| Formula | Space group | Case | Method | Remark | ΔHf [eV/atom] | lab value |
|---|---|---|---|---|---|---|
| GeIn2S2Te2 | #119 | - | PBE | - | -0.17 | - |
| HfZr2GeO8 | #21 | - | SevenNet-0 (machine-learned potential) | - | -2.93 | - |
| LaPO4 | I41/amd | - | r2SCAN | doubtful: it includes the strain energy of another functional's geometry | -3.32 | LaPO4 (P21/c): formation enthalpy = -1994 kJ/mol (powder, 298 K, oxide melt solution calorimetry) |
| Zr4AlC3 | P63/mmc | - | MACE-MPA-0 (machine-learned potential) | - | -0.80 | - |
| TaWMo2Te8 | #156 | - | LDA | doubtful: it includes the strain energy of another functional's geometry | -0.19 | - |
| Mn2ZnAl | #123 | - | SevenNet-l3i5 (machine-learned potential) | doubtful: it relaxed to a cell whose proportions differ from the given one's by over 8% | -0.17 | - |
| InGaSbAs | R3m | - | PET-OMat-S (machine-learned potential) | - | -0.12 | - |
| Cs2Rb2Cr2O5 | #15 | - | PBE+U | - | -1.77 | - |
| cubic hafnia | - | - | PBE | - | -3.46 | HfO2 (monoclinic, P21/c): formation enthalpy = -1144.7 kJ/mol, or -3.9547 eV/atom (298 K) |
| In4GaScN6 | #8 | - | PBEsol | - | -0.41 | - |
| KLiNb2O6 | R3m | R3m order with 70% unlike pairs | SevenNet-l3i5 (machine-learned potential) | - | -2.23 | - |
| B4NPAs2 | Pmm2 | - | LDA | doubtful: it includes the strain energy of another functional's geometry | 0.23 | - |
| SrPd2Ge2 | #139 | - | LDA | - | -0.76 | - |
| Y3AlN4 | #65 | Immm ordered phase, 42% dissimilar pairs | PW91 | doubtful: it includes the strain energy of another functional's geometry | -1.43 | - |
| NaCuTiN2 | #115 | - | PBE | - | -0.61 | - |
| LaZn3Si2 | #191 | - | PBE | - | -0.18 | - |
| ZrCoAs | P-42m | - | SevenNet-0 (machine-learned potential) | - | -0.50 | - |
| VPtS4 | #10 | - | LDA | doubtful: it includes the strain energy of another functional's geometry | -0.66 | - |
| Ge2Ga2Se5 | #164 | - | rev-vdW-DF2 | - | -0.34 | - |
| wurtzite indium arsenide | - | - | PBE | - | -0.24 | InAs (F-43m): formation enthalpy = -58.6 kJ/mol (298 K) |
| TiCuAl | P3m1 | - | MACE-MPA-0 (machine-learned potential) | - | -0.06 | - |
| CdZn4S5 | R3m | - | PET-OMAD-S (machine-learned potential) | - | -0.77 | - |
| Hf3ZrC3N | Pmmm | - | PBE | - | -1.23 | - |
| BeZnSe2 | #122 | - | PBE | - | -0.74 | - |
| MgHg2O3 | #36 | - | PBE+D3(BJ) | doubtful: it includes the strain energy of another functional's geometry | -0.98 | - |
| Ta2SnS6 | #12 | - | PBE+D3(BJ) | - | -0.88 | - |
| ordered Cs0.6Na0.4Cl | #123 | - | PBE | - | -1.80 | - |
| YIn2GaN4 | #25 | - | LDA | doubtful: it includes the strain energy of another functional's geometry | -0.54 | - |
| Ti3Nb3C4 | #156 | - | LDA | - | -0.60 | - |
| PbZnSSe | #156 | - | PET-OMat-S (machine-learned potential) | - | -0.52 | - |
| BiFeAl2O6 | #146 | - | PBE | not the ground state; doubtful: it includes the strain energy of another functional's geometry | -1.93 | - |
| HfTiVN3 | #156 | - | AM05 | - | -1.76 | - |